Simulation summary

With PBEsol, we obtain for Mg5Zn2O7 in No. 12 (-1.5% (100) biaxial strain) a mean electron mass of 0.29 m_e.
With PBE, we obtain for Y3Fe6Si2 in No. 229 an energy of formation of -0.33 eV/atom.
With GW (G0W0 from PBE), we obtain for In2SeS in No. 164 a calculated band gap of 1.22 eV.
Calculations on infinite-layer CaCuO2 (+3.6% (001) biaxial strain) with PBE yield a volume of 12.9 Å³/atom.
Calculations on Y2Ge2O5 in No. 164 with rVV10 yield a calculated smallest direct gap of 0.968 eV.
With r2SCAN+rVV10, we obtain for TeCrO6 in No. 38 (in the unit cell of WCrO6) a mean distance to the nearest neighbour of 1.765 Å and a mean distance from the Te site to its 6 nearest neighbours of 1.928 Å.
Calculations on KLiSe in P4/nmm (+0.8% uniaxial strain along [100]) with PBEsol yield a static permittivity of 8.4.
With PBE+D3, we obtain for tellurium-I (+2.25% uniaxial strain parallel to [1-100]) a volume of 34.2 Å³/atom. When unstrained Te (P3221) is measured, the volume is 33.77 Å³/atom (diffraction).